First-principles data

Q: What does PET-OMat-S (machine-learned potential) give for Cs2NaTaTe4 (space group I-42m)?
A: The V/N is 43.7 Å³/atom.

Task: estimate the DFT (r2SCAN) result for ordered MgS0.25Te0.75 (space group R3m).
Answer: V/N 30.8 Å³/atom

Task: estimate the DFT (r2SCAN) result for GaAl2BAs4 (space group P3m1).
Answer: V/N 20.6 Å³/atom

Q: What does MS1 give for Ca3PbS4 (space group P4/mmm) (pressurized to 4 GPa)?
A: The V/N is 23.1 Å³/atom.

Task: estimate the hybrid DFT (HSE06) result for MgYSn2 (space group P4/mmm).
Answer: V/N 24.6 Å³/atom

Task: estimate the DFT (PBEsol) result for BaAlGaB2O7 (space group R3) (under uniaxial strain of +1.2% in the [11-20] direction).
Answer: V/N 15.2 Å³/atom

Task: estimate the hybrid DFT (HSE06) result for Co2PtPdSi2 (space group P4mm).
Answer: V/N 12.4 Å³/atom

Q: What does PET-MAD-S 1.6 (machine-learned potential) give for TeS2 (space group P41212)?
A: The V/N is 27.1 Å³/atom.

Task: estimate the optB88-vdW result for Sr2PdCu (space group R3m).
Answer: V/N 31.2 Å³/atom

Q: What does r2SCAN+D4 give for AgBeAs (space group P63/mmc)?
A: The V/N is 16.5 Å³/atom.

Q: What does DFT (r2SCAN) give for ordered Co4Sn0.5Ge0.5 (space group C2/m)?
A: The V/N is 13.4 Å³/atom.

Q: What does DFT (PBEsol) give for TiPtZn (space group P-3m1)?
A: The V/N is 15.0 Å³/atom.

Q: What does PET-MAD-S 1.6 (machine-learned potential) give for K2H2S (space group C2/c)?
A: The V/N is 20.8 Å³/atom.

When RhBi (P63/mmc) is measured, the volume is 20.55 Å³/atom (diffraction).
Q: What does WC give for NiAs-type RhBi?
A: The V/N is 21.3 Å³/atom.

Q: What does PET-OMat-S (machine-learned potential) give for CaB2S4 (space group Cccm)?
A: The V/N is 18.3 Å³/atom.

Task: estimate the hybrid DFT (HSE06) result for MgSe (space group P2_1/m) (pressurized to 1.5 GPa).
Answer: V/N 23.1 Å³/atom

Task: estimate the PET-OMat-S (machine-learned potential) result for Mo2B3 (space group Imm2).
Answer: V/N 9.7 Å³/atom

Experimentally, LiCrO2 (R-3m) has a volume of 8.76 Å³/atom (diffraction).
Task: estimate the DFT (r2SCAN) result for layered LiCrO2.
Answer: V/N 8.8 Å³/atom

Task: estimate the rVV10 result for TlHSe (space group P-1).
Answer: V/N 26.3 Å³/atom

Measurements on MgSiO3 (R-3) find a volume of 8.75 Å³/atom (diffraction).
Q: What does DFT (PBEsol) give for akimotoite (MgSiO3) (space group R-3)?
A: The V/N is 8.8 Å³/atom.

In experiments on GaN (P63mc) at ambient pressure, the volume is 11.52 Å³/atom (diffraction).
Q: What does GFN1-xTB (tight binding) give for GaN (space group R3m) (pressurized to 7.5 GPa)?
A: The V/N is 12.1 Å³/atom.

Q: What does r2SCAN+SOC give for MgAu2Al (space group P4/mmm)?
A: The V/N is 16.7 Å³/atom.

Task: estimate the MS1 result for Sc3Te2Se (space group P-3m1).
Answer: V/N 23.9 Å³/atom

Task: estimate the rVV10 result for TiSTe (space group P-3m1) (-1.5% biaxial strain in the (0001) plane).
Answer: V/N 22.9 Å³/atom